Computed values

Within PBEsol+D3(BJ), I-AuBr is found to have a V/N of 25.3 Å³/atom. In experiments on AuBr (I41/amd), the volume is 27.85 Å³/atom (diffraction).